Calculated properties

Q: What does PET-OMat-S (machine-learned potential) give for Ga3AlSb4 (No. 9)?
A: The volume is 30.1 Å^3/atom.

Q: What does DFT-PBEsol give for NiPd2In (No. 216) (6 GPa)?
A: The volume is 14.3 Å^3/atom.

Q: What does SCAN give for cubic Laves phase Au2Pb?
A: The volume is 21.1 Å^3/atom.
When Au2Pb (Fd-3m) is measured, the volume is 20.75 Å³/atom (diffraction).

Task: estimate the MACE-MPA-0 (machine-learned potential) result for TiSe (P63/mmc).
Answer: volume 17.3 Å^3/atom
Measurements on it find a volume of 17.06 Å³/atom (diffraction).

Q: What does SCAN give for TaVW2 (Pmmm)?
A: The volume is 15.4 Å^3/atom.

Task: estimate the DFT-PBE result for AgCd2FeTe4 (Cm).
Answer: volume 32.9 Å^3/atom

Q: What does GFN1-xTB (tight binding) give for CuPt-ordered Ga2PAs (No. 160)?
A: The volume is 23.2 Å^3/atom.

Q: What does DFT (r2SCAN) give for trigonal lithium hexafluorozirconate?
A: The volume is 10.9 Å^3/atom.
In the lab, it shows a volume of 11.09 Å³/atom (diffraction).

Q: What does DFT-PBE give for W2MoO9 (No. 65) ([001] axis strained uniaxially by -1.5%)?
A: The volume is 13.8 Å^3/atom.

Q: What does MACE-MPA-0 (machine-learned potential) give for rutile-type zirconia (No. 136)?
A: The volume is 13.3 Å^3/atom.
As measured, ZrO2 (P21/c) has a volume of 11.88 Å³/atom (diffraction).

Task: estimate the DFT (r2SCAN) result for Ta5NbN6 (No. 8) (10 GPa).
Answer: volume 11.1 Å^3/atom

Task: estimate the DFT-PBEsol result for Cu3TaAs2I2 (No. 35) (+1.5% equibiaxial strain in (010)).
Answer: volume 24.3 Å^3/atom